According to HSE06@PBE, GaAl2PAs2 (P3m1) (+1.5% uniaxial strain along [0001]) has a theoretical band gap of 1.95 eV.

At the AM05 level, Mg3HgO4 (Cmmm, No. 65) shows a theoretical band gap of 0.64 eV.

According to revPBE+D3(BJ)+U, CuIn5Se8 (P-42m, No. 111) has a theoretical band gap of 0.47 eV. Experimentally, CuIn5Se8 (P-42m) has a band gap of 1.32 eV (film).

At the HSEsol level, NbV3S8 (C2/m, No. 12) shows a theoretical band gap of 0.00 eV.

According to r2SCAN+rVV10, Ga2InB3As6 (P3m1, No. 156) has a theoretical band gap of 0.00 eV.

According to DFT-LDA, rutile titanium dioxide has a theoretical band gap of 1.73 eV. As measured, TiO2 (P42/mnm) has a band gap of 3.0 eV (rutile, bulk).

According to GGA-PBE, HfZr3C2N2 (Cm) has a theoretical band gap of 0.00 eV.

According to LDA (VWN), MnP-type CrP (Pnma) (-0.75% biaxial strain in the (001) plane) has a theoretical band gap of 0.00 eV.

At the GGA-PBEsol level, TaPt2Se4Te2 (C2/m, No. 12) (constrained to the VPt2Se4Te2 lattice) shows a theoretical band gap of 0.00 eV.

According to HSE06 hybrid DFT, YNbO4 (yttrium niobate) (P-4m2, No. 115) has a theoretical band gap of 3.15 eV. Measurements on YNbO4 (monoclinic fergusonite, C2/c) find a band gap of 4.55 eV (powder, UV-vis diffuse reflectance).

According to r2SCAN meta-GGA, PtNi3Ge2Si2 (Pm, No. 6) (biaxially strained by -0.75% in the (001) plane) has a theoretical band gap of 0.00 eV.

According to r2SCAN meta-GGA, a sheet of TiS2 has a theoretical band gap of 0.35 eV.

At the HSE06@PBE level, BaFCl (P4/nmm, No. 129) shows a theoretical band gap of 6.81 eV.

At the HSE06@PBE level, langasite-type Ba3Ga3Si2NbO14 shows a theoretical band gap of 5.58 eV.

According to GW (G0W0 from PBE), LiMgF3 (Pm-3m, No. 221) has a theoretical band gap of 9.95 eV.

According to WC, Co2Pd (P4/mmm, No. 123) has a theoretical band gap of 0.00 eV.